| compound | space group | case | measured | functional | result |
|---|---|---|---|---|---|
| orthorhombic HZnOF | No. 62 | - | a = 10.228, b = 3.112, c = 4.716 Å (diffraction, on the paper's own axes) | r2SCAN | lattice parameter a 10.31 Å; unit cell dimension b 3.127 Å; unit cell dimension c 4.631 Å |
| orthorhombic RuRh2NiAl4 | No. 38 | - | - | r2SCAN | lattice parameter a 4.155 Å; unit cell dimension b 5.963 Å; unit cell dimension c 8.304 Å; density 7.643 g/cc; avg. NN distance r_NN 2.539 Å; mean Ru–neighbor distance (8 nearest neighbors) 2.552 Å |
| Ta6Mo6S11NSe12 | - | atomically thin sheet | - | r2SCAN | lattice parameter a 11.52 Å; unit cell dimension b 20.01 Å; separation of the outermost nuclei along the surface normal 3.421 Å |
| Cr | Pm-3n | Lu substituting for Cr (14-fold site), 3.12% Lu | - | r2SCAN | lattice parameter a 4.552 Å; ⟨d_NN⟩ (dopant site, 14-fold coordination) 2.726 Å; relative change in volume per atom 2.874 % |
| LaCuO3 | R-3c | Br substituting for Cu, 1 in 8 | - | r2SCAN | lattice parameter a 5.524 Å; unit cell dimension c 13.41 Å; ⟨d_NN⟩ (dopant site, 6-fold coordination) 1.866 Å; relative change in volume per atom 3.143 % |
| Mg3Y3Pt2Al | P31m | Hf substituting for Y, 1 in 9 | - | r2SCAN | lattice parameter a 7.613 Å; unit cell dimension c 3.897 Å; ⟨d_NN⟩ (dopant site, 11-fold coordination) 3.096 Å; relative change in volume per atom -1.617 % |
| tetragonal Co3NiSi8 | No. 123 | aluminum replacing cobalt (AlCo) (site 1 of 2), 1 in 12 | - | r2SCAN | lattice parameter a 3.786 Å; unit cell dimension c 10.73 Å; ⟨d_NN⟩ (dopant site, 8-fold coordination) 2.487 Å; relative change in volume per atom 1.910 % |
| monoclinic Y8Sb3Te4 | No. 12 | selenium replacing tellurium (SeTe) (site 3 of 3), 1 in 8 | - | r2SCAN | lattice parameter a 12.17 Å; unit cell dimension b 12.19 Å; unit cell dimension c 8.597 Å; ⟨d_NN⟩ (dopant site, 6-fold coordination) 2.924 Å; relative change in volume per atom -1.241 % |
| tetragonal PbO | No. 129 | - | a = 3.973, c = 5.019 Å (litharge (tetragonal, B10)) | rVV10 | lattice parameter a 4.081 Å; unit cell dimension c 4.991 Å |
| rhombohedral ordered In0.75Al0.25Sb | No. 160 | - | - | r2SCAN | lattice parameter a 4.569 Å; unit cell dimension c 44.74 Å |
| ScInN2 | P-4m2 | O substituting for N, 1 in 16 | - | r2SCAN | lattice parameter a 3.515 Å; unit cell dimension c 4.887 Å; ⟨d_NN⟩ (dopant site, 4-fold coordination) 2.189 Å; relative change in volume per atom 0.684 % |
| rhombohedral Cu3NbS3Se | No. 160 | arsenic replacing selenium (AsSe), 1 in 4 | - | r2SCAN | lattice parameter a 7.880 Å; unit cell dimension c 9.431 Å; ⟨d_NN⟩ (dopant site, 4-fold coordination) 2.449 Å; relative change in volume per atom 0.110 % |